Computed values

formula  space group  system  theory  calculated E_gap [eV]  expt.
orthorhombic In₃GaTe₂Se₂  F222, no. 22  +1% uniaxial strain along [001]  WC  0.00  -
2H-GaP  -  -  PBE+D3  1.33  GaP (P63mc): band gap = 2.19 eV (nanostructure, film, 10 K, photoluminescence excitation)